Ba3AlP3 (Cmce) was studied in r²SCAN, where its volume per atom equals 30.7 A^3/atom. As measured, Ba3AlP3 (Cmce) has a volume of 30.23 Å³/atom (200 K, diffraction).
Gd2AgSi3 (Fddd) was studied in r2SCAN+rVV10, where its elastic shear modulus equals 65 GPa and its elastic modulus equals 160 GPa.